KUF6 (R-3) was studied in HSE06 hybrid DFT, where its theoretical band gap equals 4.33 eV.
Within r2SCAN+D3(BJ)-ATM, the (001) SrZn surface (Pnma) (12.4 Å film) is found to have a theoretical band gap of 0.00 eV.
A slab model of the (001) surface of GeTe<sub>2</sub> (about 12 Å thick) was studied in DFT-LDA (remark: doubtful: the gap is so narrow that the bands may be crossed or inverted), where its theoretical band gap equals 0.11 eV.
Within rMS-RPBEl, the (100) Mg<sub>7</sub>In<sub>2</sub>Ga<sub>2</sub> surface (C2/m) (10.3 Å film) is found to have a theoretical band gap of 0.00 eV.
Within PBEsol+DMFT, the (010) Mn<sub>5</sub>Fe surface (Cmmm) (10.6 Å film) is found to have a theoretical band gap of 0.00 eV.
Within HSEsol, AgHgSCl (Pmma) is found to have a theoretical band gap of 2.48 eV.
Within HSE06 hybrid DFT, the (11-20) In<sub>2</sub>Ga<sub>2</sub>PSb<sub>3</sub> surface (P3m1) (10.8 Å film) is found to have a theoretical band gap of 1.36 eV.
As measured, bulk KBiSe2 (R-3m) has a band gap of 1.09 eV (powder, diffuse reflectance). Within GW (G0W0 from r2SCAN), the (11-20) KBiSe<sub>2</sub> surface (R3m) (6.3 Å film) is found to have a theoretical band gap of 2.81 eV.